Calculated properties

tetragonal SrCuSi$_4$O$_{10}$ (P4/ncc) | DFT-r2SCAN | computed min. direct gap: 2.88 eV
orthorhombic BaMn$_2$O$_4$(O$_2$)$_2$ (Fddd) | DFT-r2SCAN | computed min. direct gap: 0.84 eV
monoclinic CaAlSiN$_3$ (P2$_1$) | DFT-r2SCAN | computed min. direct gap: 3.85 eV [experiment: CaAlSiN3 (Cmc21): optical gap = 5.3 eV (powder, absorption edge, approximate, diffuse reflection)]
orthorhombic ErSeI (Pmmn) | r2SCAN+rVV10 (remark: 4f levels left out) | computed min. direct gap: 2.52 eV | computed fundamental gap including spin–orbit effects: 2.29 eV | computed minimum direct band gap with spin-orbit coupling: 2.29 eV
monoclinic Cd$_2$Zn$_2$Te$_3$Se (C2) | r2SCAN+rVV10 | computed min. direct gap: 1.31 eV | computed fundamental gap including spin–orbit effects: 1.10 eV
triclinic Lu$_2$V$_2$O$_7$ (P1) | r2SCAN+U | computed min. direct gap: 0.77 eV
trigonal AgCuF$_6$ (P312) | DFT-r2SCAN | computed min. direct gap: 1.20 eV
tetragonal Lu$_2$Si$_2$O$_7$ (P4$_3$2$_1$2) | DFT-r2SCAN | computed min. direct gap: 5.97 eV [experiment: Lu2Si2O7 (C2/m): optical gap = 7.15 eV (10 K, exciton peak in synchrotron VUV luminescence excitation)]
monoclinic K$_2$Sb(CO$_3$)(PO$_4$) (P2$_1$/m) | DFT-r2SCAN | computed min. direct gap: 4.62 eV | computed fundamental gap including spin–orbit effects: 4.50 eV
tetragonal NaS$_2$ (I-42d) | DFT-r2SCAN | computed min. direct gap: 2.37 eV
orthorhombic Sr$_2$MnAs$_2$ (Ibam) | r2SCAN+rVV10 | computed min. direct gap: 1.48 eV
Tl4V2O7 (P-3m1) | DFT-r2SCAN | computed min. direct gap: 2.71 eV | computed fundamental gap including spin–orbit effects: 2.48 eV
orthorhombic Rb$_2$AgVSe$_4$ (Fddd) | r2SCAN+rVV10 | computed min. direct gap: 1.38 eV
norsethite BaMg(CO$_3$)$_2$ (R-3c) | DFT-r2SCAN | computed min. direct gap: 4.98 eV
Al2TeO6 (P42/mnm) | DFT-r2SCAN | computed min. direct gap: 3.06 eV | computed fundamental gap including spin–orbit effects: 3.07 eV
orthorhombic SrEr$_2$O$_4$ (Pnma) | DFT-r2SCAN (remark: 4f levels left out) | computed min. direct gap: 4.33 eV
monoclinic MgAl$_2$Cl$_8$ (C2/c) | r2SCAN+rVV10 | computed min. direct gap: 5.90 eV
monoclinic Pb$_3$ZrTi$_2$O$_9$ (Cm) | DFT-r2SCAN | computed min. direct gap: 3.07 eV | computed fundamental gap including spin–orbit effects: 2.45 eV
tetragonal CrVAsO$_6$ (P4$_2$nm) | r2SCAN+U | computed min. direct gap: 1.14 eV
CsSnSe2S (P-1) | r2SCAN+rVV10 | computed min. direct gap: 1.74 eV | computed fundamental gap including spin–orbit effects: 1.41 eV
cubic ZnMnCr$_4$S$_8$ (F-43m) | DFT-r2SCAN | computed min. direct gap: 0.99 eV
orthorhombic BaSbO$_2$Cl (Cmcm) | DFT-r2SCAN | computed min. direct gap: 3.35 eV | computed fundamental gap including spin–orbit effects: 3.32 eV
hexagonal Sr$_7$H$_{12}$Cl$_2$ (P-6) | DFT-r2SCAN | computed min. direct gap: 4.44 eV
orthorhombic BaZn$_2$Si$_2$O$_7$ (Cmcm) | DFT-r2SCAN | computed min. direct gap: 4.16 eV